Formula	Space group	System	Method	Remark	Valence band maximum below the vacuum level [eV]	measured
(11-20) ScPbIO6 surface	P312, No. 149	10.7 Å slab	mBEEF	-	7.5	-
USbAsO6	Cm	sheet, 2 layers	HISS	doubtful	6.5	-
AlGaN2	P3m1	(11-20) surface, 6.3 Å film	PBEsol	-	5.9	-
KLuO2	P63/mmc	(11-20) surface, 8.4 Å film	r²SCAN	-	3.1	-
(11-20) Mg2CdZnSe4 surface	P3m1, No. 156	4.2 Å slab	r²SCAN	-	6.4	-
(001) RhBiSe surface	P2_13, No. 198	12.6 Å slab	MS1	-	4.6	-
(100) Na2LiPSe4 surface	I-4, No. 82	3.6 Å slab	r2SCAN+D3(BJ)	-	5.7	-
(11-20) Li4ZnN2 surface	R-3m, No. 166	5.4 Å slab	r²SCAN	-	3.9	-
(11-20) MgCdSTe surface	R3m, No. 160	8.6 Å slab	HISS+SOC	-	6.1	-
(010) Y2Se3 surface	C2/c, No. 15	12.0 Å slab	r²SCAN	-	5.8	-
(111) Cs2CeCl6 surface	Fm-3m, No. 225	12.2 Å slab	HSE06	-	8.0	-
(010) BeZnTe2 surface	Pna2_1, No. 33	12.4 Å slab	HSE12	-	6.0	-
(11-20) BaRhBiO6 surface	P312, No. 149	5.4 Å slab	PBEsol	-	6.0	-
(100) Ba2CaB2S6 surface	C2/m, No. 12	5.0 Å slab	HSE06	-	4.8	-
ordered WS1.5Te0.5	C2/m, No. 12	two-dimensional structure, 3-layer	rVV10	doubtful	5.4	-
(11-20) PbRuTeO6 surface	P312, No. 149	5.3 Å slab	HSE06	-	6.6	-
(001) Tl2TeCl2Br4 surface	C2/m, No. 12	12.1 Å slab	r²SCAN	-	6.5	-
BaPb2C2O6F2	R-3m, No. 166	two-dimensional structure, thickness 1 layer	rVV10	-	5.3	-
(010) GeSi5 surface	P2/c, No. 13	d_slab = 10.9 Å, hydrogen termination	optB88-vdW	doubtful: the cell's symmetry or starting geometry may have kept it from a lower structure	5.0	-
(100) Al2BP3 surface	Imm2, No. 44	7.2 Å slab	mTASK	-	5.8	-
(11-20) Cd2HgSSe2 surface	P3m1, No. 156	10.6 Å slab	TASK	-	5.8	-
(001) ScAsSe surface	Pnma, No. 62	18.1 Å slab	r2SCAN+D3(BJ)-ATM	-	5.0	-
(010) MgCu2SiSe3Te surface	Cm, No. 8	4.1 Å slab	r²SCAN	-	5.7	-
(11-20) MgHg3SeTe3 surface	R3m, No. 160	4.5 Å slab	PBEsol	-	5.3	-
2H-WS2	P63/mmc	sheet, 1 layer	HSE06@PBE	-	5.9	WS2 (R3m): ionisation energy 5.74 eV (film, 1 layer)
IrSF	-	two-dimensional structure	MVS	doubtful	6.5	-
(11-20) MgHg2ZnTe4 surface	R3m, No. 160	11.3 Å slab	PBEsol	-	5.1	-
HfSe2	R-3m	sheet, 2 layers	rVV10	-	5.7	-
BaMgBi2	P4/nmm	(100) surface, 4.7 Å film	r²SCAN	-	3.2	-
Pb4SSe2Te	C2/m	(001) surface, 14.2 Å film	r²SCAN	-	5.5	-
(100) CdHg4Se2Te3 surface	I-4m2, No. 119	9.0 Å slab	AM05	-	5.1	-
MgTe	R-3m, No. 166	two-dimensional structure, 2-layer	HSE12	-	6.5	-